Computed values

## In2Sc5N7 (space group I-4m2)
PET-OMat-S (machine-learned potential) results
bulk modulus: 131 GPa

## B2 AuY (space group Pm-3m)
MACE-MPA-0 (machine-learned potential) results
bulk modulus: 83 GPa

## Sc5Nb (space group Pmm2)
PET-OMAD-S (machine-learned potential) results
bulk modulus: 64 GPa

## ScN (space group Fm-3m), on the lattice of InN
MACE-MPA-0 (machine-learned potential) results
bulk modulus: 135 GPa
experiment: ScN (Fm-3m): bulk modulus 221 GPa (powder, synchrotron XRD in a diamond anvil cell to 53.9 GPa)

## Sr4Al2TaNbO12 (space group I4/mmm)
MACE-MPA-0 (machine-learned potential) results
bulk modulus: 160 GPa

## SnSi7 (space group P-4m2), on the lattice of GeSi7
PBEsol results
bulk modulus: 107 GPa

## B2 PdAl
PBE results
remark: doubtful: the cell isn't fully relaxed
bulk modulus: 154 GPa

## Mg4MnO5 (space group R-3m)
rigid-ion Morse (force field) results
bulk modulus: 159 GPa

## Ga5AlN6 (space group Cm)
PBE results
bulk modulus: 176 GPa

## GeSiO4 (space group Cmmm), on the lattice of ZrSiO4
PBE results
bulk modulus: 67 GPa

## Cu2ZnHfO4 (space group P-3m1)
MACE-MPA-0 (machine-learned potential) results
bulk modulus: 142 GPa

## Sn (space group Fd-3m), at 8 GPa
TPSS results
bulk modulus: 73 GPa
experiment: Sn (diamond cubic (alpha), Fd-3m) at ambient pressure: bulk modulus 43 GPa

## TaSe2 (space group Pa-3)
r²SCAN+rVV10 results
bulk modulus: 118 GPa
experiment: TaSe2 (phase not stated): bulk modulus 44 GPa

## Co6PtMn (space group P4/mmm)
SevenNet-0 (machine-learned potential) results
bulk modulus: 166 GPa

## PtCuNi (space group F-43m)
PET-OMat-S (machine-learned potential) results
bulk modulus: 149 GPa

## Ti4C3N (space group Pm-3m)
PBE results
bulk modulus: 258 GPa

## Al3P2Sb (space group Imm2), on the lattice of Ga3P2Sb
MACE-MPA-0 (machine-learned potential) results
bulk modulus: 77 GPa

## BeCdZnSe3 (space group P3m1)
PBEsol results
bulk modulus: 62 GPa

## Sr2TiFeO6 (space group Fm-3m)
PBEsol results
remark: doubtful
bulk modulus: 192 GPa

## KAsO2 (space group R-3m)
MACE-MPA-0 (machine-learned potential) results
bulk modulus: 79 GPa

## PbSi2N4 (space group P21/m)
PET-OMat-S (machine-learned potential) results
bulk modulus: 157 GPa

## rhombohedral GeSe (space group R3m)
PBE results
bulk modulus: 35 GPa
experiment: GeSe (Pnma): bulk modulus 37.9 GPa

## Li2SnWO6 (space group R3)
PET-OMat-S (machine-learned potential) results
bulk modulus: 129 GPa

## L12 AuAg3 (space group Pm-3m)
revPBE results
bulk modulus: 104 GPa

## NbZrTaO6 (space group P3m1)
MACE-MPA-0 (machine-learned potential) results
bulk modulus: 264 GPa

## Ti2NbN3 (space group Cmcm)
MACE-MPA-0 (machine-learned potential) results
bulk modulus: 267 GPa

## zinc blende HgSe (space group F-43m)
revPBE+D3(BJ) results
bulk modulus: 49 GPa
experiment: bulk modulus 51.66 GPa (ultrasonic elastic constants)

## PdCu7 (space group Pmm2)
GFN1-xTB (tight binding) results
bulk modulus: 83 GPa

## WMoO6 (space group P4/mmm)
SevenNet-l3i5 (machine-learned potential) results
bulk modulus: 205 GPa

## Al4PN3 (space group P-43m)
PBE+D3(BJ) results
bulk modulus: 152 GPa

## NbV3C4 (space group Pm-3m)
PET-OMat-S (machine-learned potential) results
bulk modulus: 271 GPa

## ScGaAl2S6 (space group R3)
PET-MAD-S 1.6 (machine-learned potential) results
bulk modulus: 94 GPa